Computed values

formula	symmetry	case	method	remark	average volume per atom [Å³/atom]	measured
BaNiBr6	R-3m	-	DFT-r2SCAN	-	29.3	-
ordered Nb₃Al₀.₅Ga₀.₅	#200	-	PET-OMAD-S (machine-learned potential)	-	16.9	-
LaLi₃Al₂	#191	+0.5% [112̄0] uniaxial strain	SOGGA	-	20.2	-
BaRuPtO₆	#163	-	DFT-r2SCAN	-	15.1	-
Cs₂InCl₅	#123	-	DFT-HSE06	-	37.2	-
RbYbSe₂	#166	(0001) in-plane biaxial strain of +0.5%	DFT-r2SCAN	doubtful: two programs disagree under PBEsol	29.8	-
ScIn₃C₃	#194	-	DFT-PBEsol	-	15.2	-
Ru₆PtNi₂	#164	-	HISS	-	12.9	-
chalcopyrite lithium aluminum telluride	-	-	MACE-MPA-0+D3(BJ) (machine-learned potential)	-	28.9	-
HfTe	#129	(001) in-plane biaxial strain of +3.6%	DFT (LDA)	-	23.2	-
SnPt4Te10	C2/m	at 3 GPa	r2SCAN+D3(BJ)	-	24.8	-
CsInCdCl₆	#149	-	DFT-PBEsol	-	33.1	-
Sc₃CoAg₂	#65	(001) in-plane biaxial strain of -1.2%	PET-OMat-S (machine-learned potential)	-	18.5	-
33R-silicon carbide	#160	(101̄0) in-plane biaxial strain of -2.4%	DFT-r2SCAN	-	9.9	unstrained SiC (P3m1): volume 10.34 Å³/atom (diffraction)
TaRh₂	#65	-	PET-MAD-S 1.6 (machine-learned potential)	-	14.9	-
Ir3Al	I4/mcm	-	SevenNet-l3i5 (machine-learned potential)	-	14.2	-